PdAuSnSb (P3m1, #156) / DFT (r2SCAN) / electronic density of states near the Fermi level (within about 0.2 eV): 0.378 states/eV per atom / mean Fermi velocity ⟨v_F⟩: 8.980 10⁵ m/s
BaAlGeH (P3m1) / DFT (PBEsol) / volume: 21 Å^3/atom [measured: volume 21.32 Å³/atom (300 K, diffraction)]
AlBPSb (P3m1, #156), ε_[0001] = +2.4%, uniaxial / DFT (PBEsol) / volume: 20 Å^3/atom
fcc Li / DFT (PBE) / electronic density of states near the Fermi level (within about 0.2 eV): 0.496 states/eV per atom / mean Fermi velocity ⟨v_F⟩: 7.974 10⁵ m/s / directionally averaged bare plasma frequency: 6.653 eV / (ρλ)_avg over directions: 9.380 10⁻¹⁶ Ω m² [measured: Li (Im-3m): plasma energy 6.4 eV (Drude fit to optical data)]
NiCu (R-3m, #166), at the lattice parameters of PtCu / DFT (PBEsol) (remark: doubtful) / magnetic moment: 0.2 μB/atom
B11 TiAu (P4/nmm, #129) / DFT (PBEsol) / Debye temperature from elastic wave velocities: 315.0 K
B2NAs (P-4m2, #115), ε_[110] = -3%, uniaxial / DFT (PBEsol) / volume: 9 Å^3/atom
Al2PN (R3m) / DFT (PBEsol) / volume: 15 Å^3/atom
D019 MoIr3 / DFT (PBEsol) / ρ(300 K): 14 uOhm cm
LiF (Fm-3m), +1% biaxial strain in the (111) plane / PET-MAD-S 1.6 (machine-learned potential) / average lattice thermal conductivity at 300 K: 12.09 W/mK / κ_ph(300 K) perpendicular to the c axis: 11.87 W/mK / c-axis lattice thermal conductivity at 300 K: 12.53 W/mK / directionally averaged lattice thermal conductivity at 300 K without isotope scattering: 12.16 W/mK [measured: unstrained LiF (Fm-3m): thermal conductivity 17.6 W/(m K) (300 K), thermal conductivity 0.113 W/(cm K) (single crystal, at 273 or 293 K); unstrained LiF (cubic, Fm-3m): thermal conductivity 11.3 W/(m K)]
Al6P5N (P31m, #157) / DFT (PBE) (remark: doubtful) / average electron effective mass: 0.39 mₑ
inverse perovskite K3AuO / HSE06@PBE / computed band gap: 1.8 eV